Simulation summary

| formula | space group | case | lab value | method | remark | result |
|---|---|---|---|---|---|---|
| AlGaNP | R3m | - | - | PET-OMAD-S (machine-learned potential) | - | elastic constant C44 49.51 GPa; Poisson's ratio (Hill average) 0.287; Vickers hardness (empirical estimate) 8.668 GPa; longitudinal speed of sound in a polycrystal 7.007 km/s; transverse speed of sound in a polycrystal 3.827 km/s; elastic Debye temperature 515.2 K |
| kesterite Cu2S4SnZn | - | (001)-plane biaxial strain: -1.6% | unstrained Cu2S4SnZn (I-4): volume 20.02 Å³/atom (293 K, diffraction) | r2SCAN | - | volume 19.6 Å³/atom |
| orthorhombic Se2Si | - | (001)-plane biaxial strain: +1.5% | - | r²SCAN+rVV10 | - | mean electron mass 0.71 m_e |
| wurtzite InN | P63mc | +1% biaxial strain in the (0001) plane | - | PBEsol | - | strain normal to the (0001) plane -0.806 % |
| B1 ClLi | - | -1% axial strain in the [111] direction | unstrained ClLi (Fm-3m): volume 17.00 Å³/atom (diffraction) | PET-MAD-S 1.6 (machine-learned potential) | - | volume 16.7 Å³/atom |
| NaI | P63/mmc | - | - | LDA (VWN) | doubtful: it includes the strain energy of another functional's geometry | energy relative to the rocksalt structure 68.73 meV/atom |
| GaIn3P3Sb | Pm | - | - | LDA | - | volume 25.6 Å³/atom |
| Fe3Ni2Pd | C2/m | - | - | PBEsol | - | net moment 1.57 μB/atom |
| In8N5P3 | P3m1 | - | - | PET-OMat-S (machine-learned potential) | - | shear modulus (Hill average) 35.97 GPa; Young's modulus (Hill average) 94.47 GPa; elastic constant C11 131.0 GPa; elastic constant C12 55.93 GPa; elastic constant C13 58.94 GPa; elastic constant C33 150.8 GPa |
| ordered Mg0.4Cd0.6O | Imm2 | at the lattice parameters of Mg2Zn3O5 | - | PBEsol | - | mean distance to the nearest neighbour 1.908 Å; mean distance from the Cd site to its 4 nearest neighbours 2.076 Å |
| GeSi2 | C2/c | -3.6% biaxial strain in the (001) plane | - | LDA | - | theoretical smallest direct gap 0.777 eV |
| HfSi4V3 | Pm | - | - | PBEsol | - | density of states within about 0.2 eV of the Fermi level 0.783 states/eV per atom |
| AsO8PPb3 | R3m | P = 8 GPa | - | r2SCAN | - | mean electron mass 0.59 m_e |
| CdSSeZn | P3m1 | - | - | PBEsol | - | hole mass (harmonic mean over directions) 0.247 m_e |
| CMoSi | I4mm | (001)-plane biaxial strain: +1.6% | - | PBE | - | theoretical band gap 0.00 eV |
| Fe3NV | Pm-3m | - | - | optB88-vdW | doubtful | density of states within about 0.2 eV of the Fermi level 1.050 states/eV per atom; spin polarisation near the Fermi level -4.83 %; largest spin moment on one atom 1.632 μB |
| Ag2AsKO4 | I-42m | - | volume 15.42 Å³/atom (293 K, diffraction) | SevenNet-l3i5 (machine-learned potential) | - | volume 16.2 Å³/atom |
| ScTaO4 | Cmc21 | - | - | PBE | - | mean electron mass 2.06 m_e |
| MnCuCd2 | P4/mmm | -1.2% biaxial strain in the (001) plane | - | PBEsol | - | density of states within about 0.2 eV of the Fermi level 0.633 states/eV per atom; spin polarisation near the Fermi level -50.28 %; largest spin moment on one atom 3.796 μB |
| rock-salt SiC | Fm-3m | - | SiC (3-layer polytype, F-43m): highest zone-centre phonon 795 cm⁻¹ (Raman) | PET-OMat-S (machine-learned potential) | without LO-TO splitting | top optical phonon 419 cm-1 |
| GaInN4Y2 | P2/m | - | - | PBE0@PBE | - | theoretical band gap 3.41 eV |
| GeO4Zr | P2/c | - | - | PBE | - | elastic Debye temperature 435.2 K |
| Mo2Se8TaW | Cm | +1.5% axial strain in the [001] direction | - | PBE+D3(BJ) | doubtful | density of states within about 0.4 eV of the Fermi level 0.267 states/eV per atom |
| Ta3Nb3CN2 | P3m1 | -0.75% biaxial strain in the (0001) plane | - | MACE-MPA-0 (machine-learned potential) | - | energy relative to the unstrained cell 2.037 meV/atom; mean in-plane stress, positive in tension -3.232 GPa |
| LaScO3 | P-3m1 | - | - | PBEsol | - | mean electron mass 1.66 m_e |
| Nb4N5 | I4/m | - | a = 6.853, c = 4.27 Å (powder) | PBEsol | - | density 7.398 g/cm³; mean distance to the nearest neighbour 2.100 Å; lattice constant a 6.821 Å; lattice constant c 4.261 Å; mean distance from the Nb site to its 6 nearest neighbours 2.148 Å |
| Hg4SSeTe2 | P1 | - | - | PBEsol | - | volume 30.8 Å³/atom |
| ordered Zr0.5Hf0.5O2 | P4/mmm | - | - | PBEsol | doubtful | mean electron mass 0.87 m_e |
| defect chalcopyrite In2Te4Zn | - | - | - | LDA | - | mean electron mass 0.08 m_e |
| Ru3Rh | Pm-3m | - | - | PBEsol | - | density of states within about 0.2 eV of the Fermi level 0.947 states/eV per atom; mean Fermi velocity 6.286 10⁵ m/s |
| CrCuS2 | P-3m1 | - | CrCuS2 (R3m): volume 16.20 Å³/atom (4 K, diffraction) | PBE | - | volume 15.2 Å³/atom |
| CdGeLa2 | Amm2 | - | - | PET-OMAD-S (machine-learned potential) | - | lowest optical phonon at the zone centre (negative if imaginary) 44.04 cm⁻¹ |